DFT results

r2SCAN run on Ti4NbIn3 (I4/mmm) finished: volume = 18.5 Å3/atom
r2SCAN run on WMn3B4 (Pm) finished: volume = 9.1 Å3/atom
HSEsol run on Pb3TiO5 (P2_1) finished: volume = 17.6 Å3/atom
r2SCAN run on natroxalate (sodium ethanedioate) finished: volume = 11.6 Å3/atom [measured: volume = 11.71 Å³/atom (140 K, diffraction)]